MACE-MPA-0 (machine-learned potential) run on BaLi₂GeSe₄ (I4̄2m) finished: incompressibility = 32 GPa
DFT (PBEsol) run on Mg3CdZn2O6 (P3m1) finished: incompressibility = 163 GPa
PET-OMat-S (machine-learned potential) run on B1 zinc monoxide finished: incompressibility = 160 GPa; vs expt.: bulk modulus 191 GPa (powder, 300 K, X-ray P-V-T Birch-Murnaghan fit)
EAM (force field) run on Cu₄Zr₃Pd (Im3̄m) finished: incompressibility = 128 GPa
PET-OMAD-S (machine-learned potential) run on AgAuHg₂Te₂I₂ (Pmc2₁) finished: incompressibility = 24 GPa
DFT-LDA run on Ca2SnP2Cl2 (Pm) finished: incompressibility = 36 GPa
PET-OMAD-S (machine-learned potential) run on RuWO₅ (Amm2) finished: incompressibility = 208 GPa
r2SCAN+rVV10 run on Si5Ge2C (P-42m) finished: incompressibility = 109 GPa
PBE+D3(BJ) run on BiSbI₆ (R3) finished: incompressibility = 14 GPa
DFT-LDA run on Sc₂YInO₆ (R3) finished: incompressibility = 178 GPa
EAM (force field) run on CoCuAl₂ (Cmme) (remark: doubtful: it relaxed to a cell whose proportions differ from the given one's by over 8%) finished: incompressibility = 93 GPa
EAM (force field) run on fcc copper finished: incompressibility = 139 GPa; vs expt.: bulk modulus 137 GPa
SevenNet-l3i5 (machine-learned potential) run on Co3Pd (Imm2) finished: incompressibility = 177 GPa
PET-OMAD-S+D3(BJ) (machine-learned potential) run on MgCdCl2Br2 (Cm) finished: incompressibility = 24 GPa
WC run on ZrTaC₂ (P4/mmm) finished: incompressibility = 292 GPa
PET-OMat-S (machine-learned potential) run on Ni2Cu5 (C2/m) finished: incompressibility = 162 GPa
PET-OMAD-S (machine-learned potential) run on Hf₂CN (P4/mmm) finished: incompressibility = 246 GPa
PET-OMat-S (machine-learned potential) run on MoCrSi₂ (P2₁) finished: incompressibility = 186 GPa
MACE-MPA-0 (machine-learned potential) run on Pb5SSe2Te2 (R3m) finished: incompressibility = 42 GPa
DFT (PBEsol) run on ordered Lu₃Al₀.₅Ga₀.₅O₆ (R3̄) finished: incompressibility = 170 GPa
DFT-LDA run on rock-salt indium mononitride (Fm3̄m) finished: incompressibility = 183 GPa; vs expt.: bulk modulus 170 GPa (rocksalt)
PET-MAD-S 1.6 (machine-learned potential) run on TaNbN (P4/nmm) finished: incompressibility = 244 GPa
DFT (PBE) run on ordered In₀.₇₅Ga₀.₂₅N (P4̄3m) finished: incompressibility = 131 GPa
PET-OMat-S (machine-learned potential) run on Sc₃In₄GaBAl₃N₁₂ (P3) finished: incompressibility = 150 GPa
PET-MAD-S 1.6 (machine-learned potential) run on Ta₂NbW₃C₅ (P1) finished: incompressibility = 302 GPa
MACE-MPA-0+D3(BJ) (machine-learned potential) run on ordered InAl₀.₅Ga₀.₅O₃ (R3) finished: incompressibility = 174 GPa
DFT (PBEsol) run on BaSrZn2O2S2 (Amm2) finished: incompressibility = 71 GPa
DFT (PBEsol) run on WPN (P3m1) finished: incompressibility = 261 GPa
PET-OMat-S+D3(BJ) (machine-learned potential) run on InGaAlAs3 (P3m1) finished: incompressibility = 63 GPa
PET-OMat-S (machine-learned potential) run on Mn₂Fe₂Co (C2/m) finished: incompressibility = 177 GPa
PET-OMAD-S (machine-learned potential) run on rock-salt gallium monoarsenide finished: incompressibility = 76 GPa; vs expt.: GaAs (cubic, F-43m): bulk modulus 75 GPa
MACE-MPA-0 (machine-learned potential) run on ordered In₀.₅Ga₀.₅AlSe₃ (P1) finished: incompressibility = 29 GPa